formula	symmetry	case	measured	method	remark	highest optical phonon frequency at Γ [cm-1]
monoclinic PbSi5Ge6	C2, No. 5	-	-	DFT-PBEsol	without LO-TO splitting	400
4H-GeC	-	-1% equibiaxial strain in (0001)	-	DFT (LDA)	without LO-TO splitting	802
rock-salt HfN	Fm-3m, No. 225	-	-	DFT-PBE	without LO-TO splitting	490
orthorhombic NaSi2N3	Cmc2_1, No. 36	uniaxially strained by -2.4% along [010]	-	DFT-PBEsol	without LO-TO splitting	1099
Al2NP	P3m1	at 15 GPa	-	DFT-r2SCAN	without LO-TO splitting	816
cubic TlCl	Fm-3m, No. 225	[110], [001] shear strain component = +0.75%	unstrained TlCl (Pm-3m): zone-centre TO phonon 63.7 cm⁻¹ (single crystal, 298 K)	DFT-PBE	without LO-TO splitting	61
zinc-blende GaSb	F-43m	-	highest zone-centre phonon 226 cm⁻¹ (by Raman scattering, on a bulk sample)	DFT-PBE	without LO-TO splitting	209
SiO2	P6222	+1.5% biaxial strain in the (0001) plane	unstrained SiO2 (P42/mnm): highest zone-centre phonon 966.2 cm⁻¹ (Raman)	DFT-PBEsol	without LO-TO splitting	1163
hexagonal WSSe	P-6m2, No. 187	-2.4% equibiaxial strain in (0001)	WSSe (P3m1): highest zone-centre phonon 422 cm⁻¹ (film, 1 layer, 10 K, Raman)	PBE+D3(BJ)	without LO-TO splitting	440
TiSiO4	Cmmm	-	-	DFT-PBEsol	without LO-TO splitting	849
rhombohedral GeSb2S2Te2	R3m, No. 160	+3% equibiaxial strain in (0001)	-	r2SCAN+rVV10	without LO-TO splitting	226
rhombohedral C	R-3m, No. 166	+1% [11-20] uniaxial strain, lateral dimensions fixed	unstrained C (diamond, Fd-3m): highest zone-centre phonon 1331 cm⁻¹ (Raman)	rVV10	without LO-TO splitting	1540
cubic perovskite TaAgO3	-	-	-	DFT-PBEsol	without LO-TO splitting	563
tetragonal WO3	P4/nmm, No. 129	+0.8% equibiaxial strain in (001)	-	WC	without LO-TO splitting	1013
R8 Si	R-3	+1% biaxial strain in the (0001) plane	unstrained Si (diamond, Fd-3m): highest zone-centre phonon 521 cm⁻¹ (Raman scattering)	DFT-PBEsol	without LO-TO splitting	472
cubic CSiO4	F-43m, No. 216	-	-	DFT-PBE	without LO-TO splitting	1274